Calculated properties

formula, space group, system, theory, volume [Å³/atom], observed
GeSn5, "I-4m2, No. 119", under an applied pressure of 1 GPa, LDA, 30.4, -
eskolaite (chromium sesquioxide), -, -, PBEsol+U, 9.8, volume 9.66 Å³/atom (diffraction)
Zr3HfO8, "Pm, No. 6", -2.4% equibiaxial strain in (001), GGA-PBEsol, 11.4, -
hcp elemental ruthenium, "P63/mmc, No. 194", +1% equibiaxial strain in (0001), PET-OMat-S (machine-learned potential), 14.0, unstrained Ru (P63/mmc): volume 13.55 Å³/atom (diffraction)
orthorhombic perovskite sodium metatantalate, "Pnma, No. 62", -, LDA, 11.3, volume 11.74 Å³/atom (diffraction)
rock-salt niobium(III) nitride, -, under an applied pressure of 2.5 GPa, r²SCAN, 10.9, NbN (Fm-3m) at ambient pressure: volume 10.52 Å³/atom (diffraction)
Sr2TiSnO6, P4/mmm, -, vdW-DF-C09, 12.8, -
Ruddlesden-Popper ZrSr2O4, "I4/mmm, No. 139", +1.6% equibiaxial strain in (001), rigid-ion Morse (force field), 16.2, -